Computed values

Crystal, Symmetry, Method, Result, experiment
Ni3PtAl4, No. 123, r2SCAN meta-GGA, energy of formation -0.75 eV/atom, -
Ba2MgF6, No. 225, r2SCAN0, theoretical band gap 9.97 eV, -
Ta2MoB2, No. 127, DFT (PBE), energy of formation -0.71 eV/atom, -
AgCuBr2, I-42d, HSEsol, theoretical least direct gap 1.88 eV; density 5.39 g/cm³; energy above competing phases 1 meV/atom, -
La2YIr2, P4/mbm, r2SCAN meta-GGA, net moment 0.00 μB/atom, -
Zr2NBr2, No. 166, r2SCAN+rVV10, volume 19.6 Å³/atom, -
CaNiRhP2, No. 139, r2SCAN meta-GGA, shear modulus 73 GPa; Young's modulus 188 GPa, -
AgSO4, No. 2, r2SCAN+D4, density 3.89 g/cm³; energy above competing phases 115 meV/atom, -
LiNiFe4O8, No. 12, r2SCAN+U, largest atomic moment 3.92 μB; magnetisation 0.08 T; lead of parallel spins over the best other order -198 meV per magnetic atom, -
Ni7O8, No. 225, PBE+U, theoretical least direct gap 1.89 eV, -
SrNi3O6, No. 146, r2SCAN+rVV10, net moment 0.00 μB/atom, -
Sc3Ni2Al4, No. 174, r2SCAN meta-GGA, bulk modulus 106 GPa, -
RbLuTa2O7, No. 146, r2SCAN meta-GGA, shear modulus 20 GPa; Young's modulus 45 GPa, -
ZrCoSi, No. 62, r2SCAN meta-GGA, energy of formation -0.81 eV/atom, -
BaPdC2, P4/nmm, r2SCAN meta-GGA, energy of formation -0.24 eV/atom, -
K3Mo2Cl9, No. 146, r2SCAN meta-GGA, volume 26.6 Å³/atom, K3Mo2Cl9 (P63/m): volume 25.91 Å³/atom (diffraction)